First-principles data

MgNb2B6 (space group P6/mmm) was studied in DFT (r2SCAN), where its phonon resistivity ρph perpendicular to c at T = 300 K equals 10.19 μΩ·cm, its c-axis ρe-ph at 300 K equals 24.57 μΩ·cm, its dimensionless electron–phonon coupling λel-ph equals 0.309 and its electron mean free path (EMFP) at 300 K equals 14.16 nm.
Within DFT (PBEsol), Y3GaN (space group Pm-3m) (+1.6% uniaxial strain along [001], other dimensions held) is found to have a phonon resistivity ρph perpendicular to c at T = 300 K of 26.32 μΩ·cm, a c-axis ρe-ph at 300 K of 26.41 μΩ·cm, a dimensionless electron–phonon coupling λel-ph of 0.232 and an electron mean free path (EMFP) at 300 K of 9.013 nm.
As measured, Ti3AlCN (312 MAX phase, P63/mmc) has a resistivity of 40 μΩ cm (300 K). Within DFT (r2SCAN), Ti₃AlCN MAX phase (space group P3̄m1, no. 164) is found to have a phonon resistivity ρph perpendicular to c at T = 300 K of 36.70 μΩ·cm, a c-axis ρe-ph at 300 K of 157.5 μΩ·cm, a dimensionless electron–phonon coupling λel-ph of 0.365 and an electron mean free path (EMFP) at 300 K of 5.793 nm.
Hf2V2W3 (space group R-3m) was studied in DFT (r2SCAN), where its phonon resistivity ρph perpendicular to c at T = 300 K equals 39.59 μΩ·cm, its c-axis ρe-ph at 300 K equals 36.12 μΩ·cm, its dimensionless electron–phonon coupling λel-ph equals 0.701 and its electron mean free path (EMFP) at 300 K equals 2.917 nm.
Mo₃B₂ (space group P4/mbm, no. 127) was studied in DFT (r2SCAN), where its phonon resistivity ρph perpendicular to c at T = 300 K equals 19.15 μΩ·cm, its c-axis ρe-ph at 300 K equals 28.14 μΩ·cm, its dimensionless electron–phonon coupling λel-ph equals 0.673 and its electron mean free path (EMFP) at 300 K equals 4.563 nm.
LaPtBN (space group P4/nmm) was studied in DFT (PBEsol) (remark: doubtful), where its phonon resistivity ρph perpendicular to c at T = 300 K equals 27.75 μΩ·cm, its dimensionless electron–phonon coupling λel-ph equals 0.550 and its electron mean free path (EMFP) at 300 K equals 6.315 nm.
Sc₂TeSe (space group P6̄m2, no. 187) (uniaxial strain ∥ [0001]: +4.5%, transverse dimensions constant) was studied in DFT (PBEsol), where its phonon resistivity ρph perpendicular to c at T = 300 K equals 58.62 μΩ·cm, its c-axis ρe-ph at 300 K equals 48.99 μΩ·cm, its dimensionless electron–phonon coupling λel-ph equals 0.390 and its electron mean free path (EMFP) at 300 K equals 3.658 nm.
Within DFT (r2SCAN), W₄Ti₂C₃Si₃ (space group P3m1, no. 156) is found to have a phonon resistivity ρph perpendicular to c at T = 300 K of 70.56 μΩ·cm, a c-axis ρe-ph at 300 K of 1707 μΩ·cm, a dimensionless electron–phonon coupling λel-ph of 0.817 and an electron mean free path (EMFP) at 300 K of 2.520 nm.
Au2LiZn4 (space group R-3m) was studied in DFT (r2SCAN), where its phonon resistivity ρph perpendicular to c at T = 300 K equals 7.570 μΩ·cm, its c-axis ρe-ph at 300 K equals 17.81 μΩ·cm, its dimensionless electron–phonon coupling λel-ph equals 0.494 and its electron mean free path (EMFP) at 300 K equals 11.93 nm.
Hf₂CuAs₄ (space group P4̄m2, no. 115) was studied in DFT (r2SCAN), where its phonon resistivity ρph perpendicular to c at T = 300 K equals 10.30 μΩ·cm, its c-axis ρe-ph at 300 K equals 112.7 μΩ·cm, its dimensionless electron–phonon coupling λel-ph equals 0.268 and its electron mean free path (EMFP) at 300 K equals 14.42 nm.
Within DFT (r2SCAN), ScV₂Al₄ (space group I4/mmm, no. 139) is found to have a phonon resistivity ρph perpendicular to c at T = 300 K of 20.93 μΩ·cm, a c-axis ρe-ph at 300 K of 20.77 μΩ·cm, a dimensionless electron–phonon coupling λel-ph of 0.224 and an electron mean free path (EMFP) at 300 K of 8.832 nm.
Experimentally, HfB2 (P6/mmm) has a resistivity of 8.8 μΩ cm (293 K). AlB2-type hafnium diboride (space group P6/mmm, no. 191) was studied in DFT (PBEsol), where its phonon resistivity ρph perpendicular to c at T = 300 K equals 4.434 μΩ·cm, its dimensionless electron–phonon coupling λel-ph equals 0.122 and its electron mean free path (EMFP) at 300 K equals 48.50 nm.
ScZn₂ (space group P6̄2m, no. 189) was studied in DFT (r2SCAN), where its phonon resistivity ρph perpendicular to c at T = 300 K equals 51.72 μΩ·cm, its c-axis ρe-ph at 300 K equals 18.30 μΩ·cm, its dimensionless electron–phonon coupling λel-ph equals 0.335 and its electron mean free path (EMFP) at 300 K equals 6.229 nm.
Experimentally, TaSi2 (P6422) has a resistivity of 40.1 μΩ cm (CrSi2 type, single crystal, in the basal plane, 298 K) and a resistivity of 20.2 μΩ cm (CrSi2 type, single crystal, along c, 298 K). C40 tantalum disilicide was studied in DFT (r2SCAN), where its phonon resistivity ρph perpendicular to c at T = 300 K equals 38.02 μΩ·cm, its c-axis ρe-ph at 300 K equals 21.00 μΩ·cm, its dimensionless electron–phonon coupling λel-ph equals 0.389 and its electron mean free path (EMFP) at 300 K equals 8.253 nm.
Within DFT (PBEsol), LaAu₂Zn₃ (space group P6/mmm, no. 191) (with the lattice vectors of LaRh₂Zn₃) is found to have a phonon resistivity ρph perpendicular to c at T = 300 K of 32.10 μΩ·cm, a c-axis ρe-ph at 300 K of 16.14 μΩ·cm, a dimensionless electron–phonon coupling λel-ph of 0.817 and an electron mean free path (EMFP) at 300 K of 5.424 nm.
Within DFT (PBEsol), Pd₅AuCu₂ (space group I4/mmm, no. 139) (remark: doubtful) is found to have a phonon resistivity ρph perpendicular to c at T = 300 K of 6.507 μΩ·cm, a dimensionless electron–phonon coupling λel-ph of 0.222 and an electron mean free path (EMFP) at 300 K of 15.23 nm.
Experiment gives Ti2AlN (P63/mmc) a resistivity of 34.3 μΩ cm (300 K, residual resistivity ratio 2.8). Within DFT (PBEsol), Ti₂AlN MAX phase is found to have a phonon resistivity ρph perpendicular to c at T = 300 K of 16.40 μΩ·cm, a c-axis ρe-ph at 300 K of 22.28 μΩ·cm, a dimensionless electron–phonon coupling λel-ph of 0.262 and an electron mean free path (EMFP) at 300 K of 8.586 nm.
Rh₃Al (space group P6₃/mmc, no. 194) (with the lattice vectors of Rh₃In) was studied in DFT (PBEsol), where its phonon resistivity ρph perpendicular to c at T = 300 K equals 49.32 μΩ·cm, its c-axis ρe-ph at 300 K equals 53.60 μΩ·cm, its dimensionless electron–phonon coupling λel-ph equals 0.532 and its electron mean free path (EMFP) at 300 K equals 3.257 nm.
TaNbNi₂ (space group P4/mmm, no. 123) was studied in DFT (PBEsol), where its phonon resistivity ρph perpendicular to c at T = 300 K equals 16.37 μΩ·cm, its c-axis ρe-ph at 300 K equals 14.47 μΩ·cm, its dimensionless electron–phonon coupling λel-ph equals 0.603 and its electron mean free path (EMFP) at 300 K equals 4.325 nm.
Within DFT (PBEsol), Nb₄ZnAlC₂ (space group P6̄m2, no. 187) (remark: doubtful) is found to have a phonon resistivity ρph perpendicular to c at T = 300 K of 33.02 μΩ·cm, a c-axis ρe-ph at 300 K of 112.7 μΩ·cm, a dimensionless electron–phonon coupling λel-ph of 0.752 and an electron mean free path (EMFP) at 300 K of 5.072 nm.
Cd₂ScGe (space group P4/mmm, no. 123) (with the lattice vectors of Mg₂ScGe) was studied in DFT (r2SCAN), where its phonon resistivity ρph perpendicular to c at T = 300 K equals 9.940 μΩ·cm, its c-axis ρe-ph at 300 K equals 13.12 μΩ·cm, its dimensionless electron–phonon coupling λel-ph equals 0.267 and its electron mean free path (EMFP) at 300 K equals 13.77 nm.
WN (tungsten mononitride) (space group P6₃mc, no. 186) was studied in DFT (PBEsol), where its phonon resistivity ρph perpendicular to c at T = 300 K equals 59.60 μΩ·cm, its c-axis ρe-ph at 300 K equals 35.35 μΩ·cm, its dimensionless electron–phonon coupling λel-ph equals 1.377 and its electron mean free path (EMFP) at 300 K equals 1.852 nm.
Within DFT (r2SCAN), Sc2HfPt2 (space group P-3m1) is found to have a phonon resistivity ρph perpendicular to c at T = 300 K of 28.62 μΩ·cm, a c-axis ρe-ph at 300 K of 49.37 μΩ·cm, a dimensionless electron–phonon coupling λel-ph of 0.304 and an electron mean free path (EMFP) at 300 K of 7.711 nm.
Lu2TeS (space group R-3m) was studied in DFT (r2SCAN), where its phonon resistivity ρph perpendicular to c at T = 300 K equals 47.98 μΩ·cm, its c-axis ρe-ph at 300 K equals 210.4 μΩ·cm, its dimensionless electron–phonon coupling λel-ph equals 0.345 and its electron mean free path (EMFP) at 300 K equals 9.460 nm.
In experiments on Cu0.75Ni0.25 (alloy, Fm-3m), the resistivity is 30.6 μΩ cm (polycrystal, 293 K, annealed, nominal composition). Within DFT (r2SCAN), NiCu₃ (space group I4/mmm, no. 139) is found to have a phonon resistivity ρph perpendicular to c at T = 300 K of 2.519 μΩ·cm, a c-axis ρe-ph at 300 K of 2.065 μΩ·cm, a dimensionless electron–phonon coupling λel-ph of 0.084 and an electron mean free path (EMFP) at 300 K of 36.36 nm.
CaZnGeH (space group P4/nmm, no. 129) (with the lattice vectors of CaNiGeH) was studied in DFT (r2SCAN), where its phonon resistivity ρph perpendicular to c at T = 300 K equals 13.22 μΩ·cm, its c-axis ρe-ph at 300 K equals 37.56 μΩ·cm, its dimensionless electron–phonon coupling λel-ph equals 0.404 and its electron mean free path (EMFP) at 300 K equals 10.00 nm.
Within DFT (r2SCAN), Sc₃ZrSb₂ (space group P4̄m2, no. 115) is found to have a phonon resistivity ρph perpendicular to c at T = 300 K of 37.57 μΩ·cm, a c-axis ρe-ph at 300 K of 115.7 μΩ·cm, a dimensionless electron–phonon coupling λel-ph of 0.293 and an electron mean free path (EMFP) at 300 K of 4.772 nm.
Experiment gives PdCoO2 (R-3m) at ambient pressure a resistivity of 1070 μΩ cm (single crystal, along c, 300 K). Experiment gives PdCoO2 (delafossite, R-3m) at ambient pressure a resistivity of 2.6 μΩ cm (in the basal plane, 300 K, transport). delafossite PdCoO₂ (under 2.5 GPa pressure) was studied in DFT (r2SCAN), where its phonon resistivity ρph perpendicular to c at T = 300 K equals 3.000 μΩ·cm, its c-axis ρe-ph at 300 K equals 968.3 μΩ·cm, its dimensionless electron–phonon coupling λel-ph equals 0.058 and its electron mean free path (EMFP) at 300 K equals 52.69 nm.
BaYZn₂Ge₂ (space group P3̄m1, no. 164) (with the lattice vectors of BaCaZn₂Ge₂) was studied in DFT (r2SCAN), where its phonon resistivity ρph perpendicular to c at T = 300 K equals 77.17 μΩ·cm, its c-axis ρe-ph at 300 K equals 474.4 μΩ·cm, its dimensionless electron–phonon coupling λel-ph equals 0.752 and its electron mean free path (EMFP) at 300 K equals 2.178 nm.
Within DFT (r2SCAN), TiCd₂Sn (space group P4/mmm, no. 123) is found to have a phonon resistivity ρph perpendicular to c at T = 300 K of 13.75 μΩ·cm, a c-axis ρe-ph at 300 K of 18.66 μΩ·cm, a dimensionless electron–phonon coupling λel-ph of 0.210 and an electron mean free path (EMFP) at 300 K of 12.29 nm.
Within DFT (r2SCAN), Hf₂GaN (space group R3m, no. 160) (under 7.5 GPa pressure) is found to have a phonon resistivity ρph perpendicular to c at T = 300 K of 17.61 μΩ·cm, a c-axis ρe-ph at 300 K of 33.62 μΩ·cm, a dimensionless electron–phonon coupling λel-ph of 0.361 and an electron mean free path (EMFP) at 300 K of 7.835 nm.
Au₃Pt (space group I4/mmm, no. 139) was studied in DFT (r2SCAN), where its phonon resistivity ρph perpendicular to c at T = 300 K equals 2.945 μΩ·cm, its c-axis ρe-ph at 300 K equals 2.254 μΩ·cm, its dimensionless electron–phonon coupling λel-ph equals 0.119 and its electron mean free path (EMFP) at 300 K equals 42.69 nm.